DFT results

| formula | space group | system | functional | mean atomic volume [Å³/atom] | measured |
|---|---|---|---|---|---|
| intermetallic LaNiGa2 | Cmmm, No. 65 | P = 9 GPa | DFT (r2SCAN) | 18 | - |
| gallium aluminum arsenide (GaAl2As3) | Imm2, No. 44 | +1% (001) biaxial strain | PET-MAD-S 1.6 (machine-learned potential) | 23 | - |
| SbVSe4 | P-6m2, No. 187 | - | PBE+D3(BJ) | 22 | - |
| SnWO5 | Pm | - | DFT-PBEsol | 14 | - |
| intermetallic IrRhPt6 | P-6m2, No. 187 | - | DFT (r2SCAN) | 15 | - |
| chromium germanide (Cr3Ge) | Pm-3m, No. 221 | -1.5% (111) biaxial strain | DFT-PBE | 12 | - |
| silver aluminum sulfide (AgAl5S8) | F-43m, No. 216 | P = 3 GPa | DFT-PBE | 18 | - |
| copper tantalum niobium oxide (Cu2TaNbO6) | R3, No. 146 | - | DFT-PBE | 11 | - |
| intermetallic PtAu7 | Fm-3m, No. 225 | - | PET-OMat-S (machine-learned potential) | 18 | - |
| lead fluoride (PbF4) | I4/mmm, No. 139 | - | PBE+D3(BJ) | 16 | volume 14.48 Å³/atom (diffraction) |
| tetragonal Zn3P2 | - | +2% (100) biaxial strain | DFT-PBEsol | 18 | unstrained Zn3P2 (P42/nmc): volume 18.59 Å³/atom (diffraction) |
| osmium cobalt antimonide (OsCoSb4) | P2/m, No. 10 | - | SevenNet-l3i5 (machine-learned potential) | 21 | - |
| BaMg14Ga | Amm2 | +1% biaxial strain in the (010) plane | DFT (r2SCAN) | 25 | - |
| Cd3TeS2 | Cmc21, No. 36 | uniaxial strain ε = +2.4% along [100] | DFT-PBEsol | 28 | - |
| intermetallic PtCuAl5 | Cm, No. 8 | - | DFT (r2SCAN) | 15 | - |
| Ca2AsVO6 | I4/m, No. 87 | - | PET-OMat-S (machine-learned potential) | 11 | - |